Simulation summary

Calculations on barium cobalt platinum nitride (Ba$_{2}$CoPtN) [P4/mmm] with PET-OMat-S (machine-learned potential) (remark: not the ground state; without LO-TO splitting) yield a highest Γ-point phonon frequency of 775 cm^-1.
With HSEsol, we obtain for Hg$_{6}$PbSe$_{6}$SnTe$_{2}$ [Pm] a calculated E$_{g}$ of 0.00 eV.
Calculations on C$_{2}$F$_{3}$N [Cmc2$_{1}$] (P = 3 GPa) with r2SCAN+D3(BJ) (remark: doubtful) yield a hole eff. mass (directional harmonic avg.) of 6.413 m_0.
With HSE06+D3, we obtain for chloranil (C$_{6}$Cl$_{4}$O$_{2}$) a calculated E$_{g}$ of 2.57 eV.
With PBEsol+DMFT, we obtain for magnesium nickel sulfide (Mg$_{2}$NiS$_{4}$) [Imma] a maximum dynamically screened moment of a d shell in the paramagnetic state of 0.092 μB, a max. d-shell μ$_{inst}$ of 1.042 μB and a mass enhancement factor of 1.065.
Calculations on intermetallic CoPd$_{3}$ [P6$_{3}$/mmc] with LDA yield a density of states within about 0.2 eV of the Fermi energy of 1.526 states/eV per atom, an electron spin polarization in an energy window around E$_{F}$ of -71.50 % and a largest atomic spin magnetic moment of 2.032 μB. Measurements on CoPd3 (alloy, Fm-3m) find an ordered moment of 2 μB (for Co, neutron diffuse scattering).
With r²SCAN, we obtain for vanadium cadmium oxide (V$_{4}$Cd$_{5}$O$_{12}$) [C2/c] a mass per unit volume of 6.111 g/cm^3, a mean nearest-neighbour (NN) spacing of 2.012 Å, a lattice parameter a of 8.977 Å, a lattice parameter b of 8.913 Å, a cell parameter along the c axis of 13.61 Å and a conventional-cell β of 107.0 deg.
Calculations on magnesium zirconium lead oxide (Mg$_{2}$ZrPbO$_{6}$) [R3] (+1% (0001) biaxial strain) with MACE-MPA-0+D3(BJ) (machine-learned potential) yield a cell volume per atom of 12.2 Å³/atom.
With PET-OMAD-S (machine-learned potential), we obtain for As$_{6}$Ca$_{4}$Cu$_{8}$GePb [I$\bar{4}$2m] a VRH shear modulus G of 29.29 GPa, a VRH-averaged elastic modulus E of 78.24 GPa, an elastic tensor component C$_{11}$ of 120.5 GPa, an elastic tensor component C$_{12}$ of 51.92 GPa, an elastic tensor component C$_{13}$ of 58.58 GPa and an elastic tensor component C$_{33}$ of 137.2 GPa.
Calculations on C2CuN2Se2 [C2/m] (at 2 GPa) with r2SCAN+D4 (remark: doubtful) yield a net spin moment of 0.00 Bohr magnetons per atom.
Calculations on Pb4Sn3S6Se [Cm] (+2% uniaxial strain along [010], other dimensions held) with SG4 yield an E(ε) − E(0) of 2.903 meV/atom and a longitudinal stress in uniaxial tension (+) or compression (−) of 1.892 GPa.
With HSE06, we obtain for BrF$_{2}$I$_{3}$Rb$_{2}$ [Pmm2] a mass per unit volume of 3.938 g/cm^3 and a mean nearest-neighbour (NN) spacing of 2.607 Å.